Computed values

trigonal Bi<sub>4</sub>In<sub>4</sub>SrBa (P-3m1) was studied in PET-OMat-S (machine-learned potential), where its lowest zone-center optical phonon frequency (negative if imaginary) equals 18.27 cm^-1.
Within PW91, monoclinic Hg<sub>2</sub>Mg<sub>2</sub>Se<sub>3</sub>Te (Cm) (remark: doubtful: the gap is so narrow that the bands may be inverted) is found to have an average electron effective mass of 0.07 m0.
orthorhombic NbTaAl<sub>2</sub>O<sub>8</sub> (Immm) was studied in r²SCAN, where its formation energy per atom equals -3.14 eV per atom.
BaAl2HfO6 (I-42m) was studied in PBE0@PBE, where its calculated band-gap energy equals 5.86 eV.
Within r²SCAN, trigonal ZnCuS<sub>2</sub> (P3m1) (biaxially strained by +1% in the (0001) plane) is found to have a calculated band-gap energy of 0.00 eV.
Within PBEsol, tetragonal Ti<sub>4</sub>CN (I-4m2) is found to have a calculated band-gap energy of 0.00 eV.
WS2 (P63/mmc) (+0.8% biaxial strain in the (0001) plane) was studied in PET-OMAD-S+D3(BJ) (machine-learned potential), where its strain energy per atom equals 2.109 meV/atom and its direction-averaged in-plane stress σ<sub>ip</sub> (positive for tension) equals 2.521 GPa.
goethite (HFeO<sub>2</sub>) (Pnma) (moments aligned ferromagnetically) was studied in PBE, where its volume per atom equals 8.7 Å³ per atom. As measured, HFeO2 (Pnma) has a volume of 8.63 Å³/atom (273 K, diffraction).